At the optB88-vdW level, Mg2Y [I4/mmm, tetragonal] shows an average volume per atom of 25.6 Å³/atom. In experiments on Mg2Y (P63/mmc), the volume is 25.65 Å³/atom (diffraction).